At the PET-MAD, harmonic, on a structure that the potential relaxed and DFT didn't level, α-sodium thioantimonate (remark: without LO-TO splitting) shows a maximum zone-center phonon frequency (no LO-TO splitting) of 388 cm-1.
According to DFT-LDA, ceria (CeO2) in Fm-3m (remark: without LO-TO splitting) has a maximum zone-center phonon frequency (no LO-TO splitting) of 446 cm-1. When it is measured, the highest zone-centre phonon is 462 cm⁻¹ (cubic fluorite, powder, Raman spectroscopy).